Crystal & Space group & System & Theory & Remark & Result \\
\hline
orthorhombic Au$_2$SnSe$_2$S & #36 & - & HSE06+D3 & - & calculated VBM–CBM gap 0.39 eV \\
triclinic BaTi$_6$O$_{13}$ & #2 & substitutional scandium on the barium site (Sc$_{Ba}$) & the study of a defect in HSE06 (with r2SCAN's lattice and size correction) & - & E$_C$ − E$_D$ (HSE06) 0.73 eV; min(E$_T$ − E$_V$, E$_C$ − E$_T$) for the deepest defect level in HSE06 0.73 eV \\
orthorhombic CaHf$_3$N$_4$ & #65 & (021) surface plane & RPBE & - & RPBE molecular adsorption energy of H$_2$O -0.40 eV \\
tetragonal ordered Hg$_{0.75}$Cd$_{0.25}$S & #121 & (001) surface plane & r2SCAN+rVV10 & - & ionization potential 5.84 eV \\
orthorhombic LaLuO$_3$ & - & - & r²SCAN & - & formation energy from the elements -3.78 eV/atom \\
tetragonal ZrVGe & #139 & (001) surface plane & r²SCAN & - & E$_{ad}$ (intact H$_2$, r2SCAN) -0.30 eV \\
tetragonal TiGeO$_4$ & #113 & - & r²SCAN & - & modulus of rigidity (G) 131 GPa; E-modulus 333 GPa \\
tetragonal CdSb$_2$O$_4$ & #135 & - & a hybrid's calculation of manganese's light (HSE06 ΔSCF on r2SCAN+U's structure, scaled to measurement) & - & E$_{em}$(Mn²⁺) 1.754 eV \\
orthorhombic Ca$_2$Ga$_2$O$_5$ & #46 & - & G0W0 with spin-orbit coupling & - & calculated VBM–CBM gap 4.84 eV \\
tetragonal Ca$_2$ScPt$_7$As$_3$ & #119 & (001) surface plane & RPBE & on the Ca side of (001), next to Ca and Pt & RPBE dissociative adsorption energy of O$_2$ (adjacent fragments) -4.60 eV \\
SrSc2O2 & I4/mmm & (103) surface & r2SCAN+rVV10 & - & WF 2.95 eV \\
tetragonal La$_4$Al$_3$O$_{10}$ & #139 & (001) surface plane & r2SCAN+rVV10 & - & WF 2.93 eV \\
orthorhombic ordered PbHf$_{0.125}$Ti$_{0.875}$O$_4$ & #42 & - & HSE06 & - & calculated VBM–CBM gap 2.62 eV \\
Sr7Ge3O2 & Cmmm & - & r²SCAN & - & average volume per atom 26.4 Å³ per atom \\
cubic Cs$_2$ZrCl$_6$ & #225 & - & r2SCAN+rVV10 & - & bulk modulus B$_0$ 16 GPa \\
famatinite-type In$_{0.25}$Ga$_{0.75}$P & - & (211) surface plane & r²SCAN & - & E$_{surf}$ 0.99 J/m^2 \\